Calculations on orthorhombic Co3Ga2Ge (Cmmm) with rev-vdW-DF2 yield a magnetization M of 0.2 μB per atom.
With PET-OMAD-S (machine-learned potential), we obtain for ScNbV4 (F-43m) (remark: doubtful: the cell is unstable against strain in DFT) an isotropic aggregate V_P of 4.723 km s⁻¹, a transverse acoustic velocity v_T in polycrystalline form of 0.848 km s⁻¹ and a Debye temperature from elastic constants of 116.6 K.
Calculations on orthorhombic Ba6SrCa2Zn3 (Cmm2) (biaxially strained by +3% in the (001) plane) with PET-MAD-S 1.6 (machine-learned potential) (remark: without LO-TO splitting) yield a highest optical phonon frequency at Γ of 135 cm-1.
With DFT (PBEsol), we obtain for orthorhombic CrB4 (chromium tetraboride) (Immm) a volume per atom of 7 Å³ per atom. Experiment gives it a volume of 7.45 Å³/atom (diffraction).
Calculations on orthorhombic Ga4NP2Sb (Pmm2) with r²SCAN+D3(BJ)+SOC yield a volume per atom of 19 Å³ per atom.
Calculations on tetragonal CoSn2 (cobalt distannide) (I4/mcm) (under uniaxial strain of +1.5% in the [110] direction) with SG4 yield a density of states within about 0.2 eV of the Fermi energy of 0.481 states/eV per atom, a strain energy of 2.304 meV/atom and a uniaxial tensile stress (negative in compression) of 2.861 GPa.
With DFT-LDA, we obtain for rhombohedral RbClF2 (R-3m) a mean electronic dielectric constant ε_∞ of 2.079, a static refractive index n(0) averaged over directions of 1.442 and an optical birefringence (extraordinary minus ordinary) of 0.232.
Calculations on HfTi2Pt4Bi4 (I-42m) (on the lattice of HfTi2Pt4Sb4) with HSE06 hybrid DFT yield a computed energy gap of 1.0 eV.
Calculations on cubic TiTaNbIr (F-43m) with SevenNet-0 (machine-learned potential) yield a formation energy of -0.4 eV atom⁻¹.
Calculations on L12 PtPd3 (biaxially strained by -3% in the (001) plane) with MS-B86bl yield a volume per atom of 14 Å³ per atom.
Calculations on tetragonal Cd5S3Te2 (I-4m2) (under uniaxial strain of -1.5% in the [001] direction) with DFT (PBEsol) yield a lowest optical phonon frequency at Γ (imaginary shown as negative) of 27.15 cm-1.
With r2SCAN meta-GGA, we obtain for tetragonal Fe3Co4Ge (P4/mmm) (at a pressure of 2 GPa) a dilatation ΔV/V of -0.996 %.
With r2SCAN meta-GGA, we obtain for orthorhombic BaCu3O4 (Cmmm) (under uniaxial strain of +4.5% in the [001] direction) a unit-cell edge length a of 5.489 Å, a b-axis lattice constant of 10.93 Å, a lattice constant c of 4.132 Å, a crystal density of 5.249 g cm⁻³, an average distance from each atom to its closest neighbor of 2.037 Å and a min. Cu–1NN distance of 1.917 Å. Experiment gives BaCu3O4 (Cmmm) a = 5.5, b = 10.98 Å (X-ray diffraction, on the paper's own axes).
With MACE-MPA-0 (machine-learned potential), we obtain for VMo3N4 (P-3m1) a formation energy of -0.6 eV atom⁻¹.
With DFT (PBEsol), we obtain for orthorhombic HfNbGe2 (Imm2) (same cell size and shape as HfMoGe2) a density of states within about 0.2 eV of the Fermi energy of 0.896 states/eV per atom, a ⟨v_F⟩ of 2.256 10⁵ m/s, a Drude plasma energy ħω_p averaged over directions of 3.120 eV and a ⟨ρλ⟩ (orientational average) of 14.99 10⁻¹⁶ Ω m².
With DFT (PBEsol), we obtain for hexagonal HfRhPt (P63/mmc) a ρ_0λ within the basal plane of 18.95 10⁻¹⁶ Ω m², a c-axis resistivity–mean free path product of 10.29 10⁻¹⁶ Ω m², an isotropic Poisson ratio (VRH) of 0.386, an isotropic aggregate V_P of 4.269 km s⁻¹, a transverse acoustic velocity v_T in polycrystalline form of 1.837 km s⁻¹ and a Debye temperature from elastic constants of 245.1 K.
With DFT-LDA, we obtain for LaFe2Ge2 (I4/mmm) a volume per atom of 16 Å³ per atom.
Calculations on tetragonal NbWCN (I41md) with r²SCAN+SOC yield a volume per atom of 11 Å³ per atom.
With HSE06 hybrid DFT, we obtain for orthorhombic Cs2KNaOAt2 (Immm) a computed energy gap of 2.4 eV.
With HSEsol, we obtain for tetragonal Zr4NiSn (I422) (same cell size and shape as Zr4NiGe) a density of states within about 0.2 eV of the Fermi energy of 0.837 states/eV per atom.
With SevenNet-l3i5 (machine-learned potential), we obtain for tetragonal TiCu3Al4 (P4/mmm) (remark: doubtful: it relaxed to a cell whose proportions differ from the given one's by over 8%) a bulk modulus K of 112 GPa.
With DFT (PBEsol), we obtain for cubic Li6AsO5I (F-43m) a lowest optical phonon frequency at Γ (imaginary shown as negative) of 103.7 cm-1, a mean electronic dielectric constant ε_∞ of 3.337, a static refractive index n(0) averaged over directions of 1.827 and an optical birefringence (extraordinary minus ordinary) of 0.000.
With PET-OMAD-S (machine-learned potential), we obtain for AlN (aluminum nitride) a volume per atom of 10 Å³ per atom. Measurements on it find a volume of 10.43 Å³/atom (diffraction).
Calculations on Sr2BiCl (R-3m) with optB88-vdW yield a formation energy of -1.6 eV atom⁻¹.
With PET-OMat-S (machine-learned potential), we obtain for trigonal In5AlP4Sb2 (P3m1) (remark: without LO-TO splitting) a highest optical phonon frequency at Γ of 403 cm-1.
With HSE06 hybrid DFT, we obtain for rhombohedral Na2MgHgF6 (R3) a computed direct gap E_g,dir of 5.092 eV.
With HSE06 hybrid DFT, we obtain for monoclinic In4Al4P3As5 (Cm) a computed direct gap E_g,dir of 1.684 eV.
Calculations on HfZrSnSe6 (R3) with PET-MAD-S 1.6 (machine-learned potential) (remark: doubtful: it includes the strain energy of another functional's geometry) yield a formation energy of -1.1 eV atom⁻¹.
Calculations on tetragonal CaPb2SnTe4 (P4/mmm) (biaxially strained by +2.4% in the (001) plane) with DFT (PBEsol) yield a volume per atom of 34 Å³ per atom.
Calculations on D03 Ta3W (Fm-3m) with r2SCAN meta-GGA yield an electron-phonon resistivity at 300 K of 10 μΩ cm.
Calculations on Mo (molybdenum) (biaxially strained by -1.6% in the (110) plane) with TASK yield a density of states within about 0.2 eV of the Fermi energy of 0.555 states/eV per atom and a ⟨v_F⟩ of 8.880 10⁵ m/s.
Calculations on monoclinic Zr2CrMn2Fe (C2/m) with r2SCAN meta-GGA (remark: doubtful) yield a density of states within about 0.2 eV of the Fermi energy of 0.654 states/eV per atom, a spin polarization near the Fermi level of 34.82 % and a largest atomic spin magnetic moment of 3.059 μ_B.